Calculated properties

| formula | space group | case | experiment | theory | remark | atomic volume [A^3/atom] |
|---|---|---|---|---|---|---|
| GaIrV6 | Pm-3 | - | - | SCAN | - | 13.2 |
| ordered In0.5Al0.5Sb | R3m | +1.6% strain applied along the [11-20] axis | - | PET-OMAD-S (machine-learned potential) | - | 32.0 |
| Ag2AuC6Na3 | C2/m | - | - | optB88-vdW | - | 18.2 |
| GaO | Immm | +4.5% biaxial strain in the (001) plane | - | DFT (r2SCAN) | - | 14.3 |
| AgCaSe3Y | Cmcm | - | - | PET-MAD-S 1.6+D3(BJ) (machine-learned potential) | - | 24.0 |
| AlSeZr | P4/nmm | - | - | DFT (r2SCAN) | - | 19.9 |
| HfS4Sr2 | Pbam | -0.5% strain applied along the [010] axis | - | DFT (PBEsol) | - | 24.0 |
| Ta2WSi6 | C222 | - | - | DFT (r2SCAN) | - | 14.0 |
| AgCOsY2 | P4/mmm | - | - | DFT (r2SCAN) | - | 19.3 |
| HgRb2SnTe4 | I-42m | - | - | vdW-DF2 | - | 51.0 |
| cubic BaZrO3 | Pm-3m | - | volume = 14.73 Å³/atom (diffraction) | optB86b-vdW | - | 14.8 |
| Fe3AlNi2 | P3m1 | - | - | r²SCAN+rVV10 | - | 11.8 |
| beta-tungsten disilicide | - | - | WSi2 (I4/mmm): volume = 13.48 Å³/atom (diffraction) | hybrid DFT (HSE06) | - | 13.3 |
| NiPtRuSi3 | R3m | - | - | DFT (PBEsol) | - | 14.5 |
| Cu2S4SiSr | I-42m | - | - | PBEsol+D3(BJ) | - | 18.4 |
| Bi2NaO6Ta | R3 | under biaxial strain of -1.5% in the (10-10) plane | - | DFT (r2SCAN) | - | 14.1 |
| KO2Sc | P6_3/mmc | - | - | MACE-MPA-0 (machine-learned potential) | - | 14.2 |
| AgCu4Y | F-43m | - | - | DFT (PBEsol) | - | 14.5 |
| GeNTi2 | P6_3/mmc | - | - | r²SCAN+SOC | - | 12.7 |
| WGe2 | I4/mmm | +1.5% uniaxial strain along [100] | - | hybrid DFT (HSE06) | - | 15.1 |
| 1T-PtS2 | P-3m1 | at 3 GPa | PtS2 (P-3m1) at ambient pressure: volume = 18.26 Å³/atom (diffraction) | r²SCAN+D3(BJ) | - | 17.1 |
| CdSe2Te2Zn3 | Amm2 | - | - | hybrid DFT (HSE06) | - | 27.5 |
| PtTiZr2 | P4/mmm | - | - | DFT (PBEsol) | - | 18.6 |
| Au2B | Pnnm | - | - | PET-MAD-S 1.6 (machine-learned potential) | doubtful: it relaxed to a cell whose proportions differ from the given one's by over 8% | 15.4 |